r2SCAN run on tetragonal Pb₄SnS₃Se₂ (I4mm, No. 107), +0.5% axial strain in the [100] direction finished: V/N = 27.6 Å³/atom
revPBE run on cubic Cu₃HgC (Pm3̄m, No. 221) finished: calculated energy gap = 0.00 eV
PET-OMat-S (machine-learned potential) run on orthorhombic Au₄In₇Bi (Amm2, No. 38), +1.6% isotropic strain within the (100) plane finished: V/N = 26.0 Å³/atom
PBE run on willemite-II Si₃N₄ finished: lattice constant a = 6.489 Å, density ρ = 3.409 g/cm³, mean NN distance = 1.756 Å, minimum first-shell distance around N = 1.756 Å, distance from nitrogen to the furthest atom in its first coordination sphere = 1.756 Å; vs measured: Si3N4 (phase not stated): density 3.2 g/cm³
revPBE run on In2SbP (P-4m2) finished: B_0 = 42 GPa
PBEsol run on hexagonal CuScO₂ (P6₃/mmc, No. 194), keeping the CuGaO₂ lattice finished: calculated energy gap = 2.04 eV; vs measured: unstrained CuScO2 (phase not stated): optical gap 3.3 eV
r2SCAN+rVV10 run on α-PbO (P4/nmm), +2.25% biaxial strain in the (001) plane finished: energy relative to the unstrained structure = 6.786 meV per atom, mean in-plane stress σ_∥ (positive = tensile) = 2.433 GPa
MACE-MPA-0 (machine-learned potential) run on cubic MgLu₂Al (Fm3̄m, No. 225) finished: G_Hill = 34.91 GPa, Hill-averaged Young's modulus = 87.07 GPa, elastic modulus C11 = 80.38 GPa, elastic modulus C12 = 45.85 GPa, elastic modulus C44 = 55.74 GPa, polycrystalline Poisson's ratio ν (Hill average) = 0.247
PBE run on trigonal PbMgSe₂ (P3m1, No. 156), keeping the PbCdSe₂ lattice (remark: without LO-TO splitting) finished: ω_max(Γ) = 232 cm^-1
PET-OMAD-S (machine-learned potential) run on monoclinic Cd₃HgZn₂Se₆ (Cm, No. 8) (remark: without LO-TO splitting) finished: ω_max(Γ) = 208 cm^-1
PBE run on wurtzite AlSb, -1.2% isotropic strain within the (0001) plane finished: V/N = 29.7 Å³/atom; vs measured: unstrained AlSb (F-43m): volume 28.86 Å³/atom (diffraction)
PBE run on rutile-type CrO₂, initially in the rutile phase finished: calculated energy gap = 0.00 eV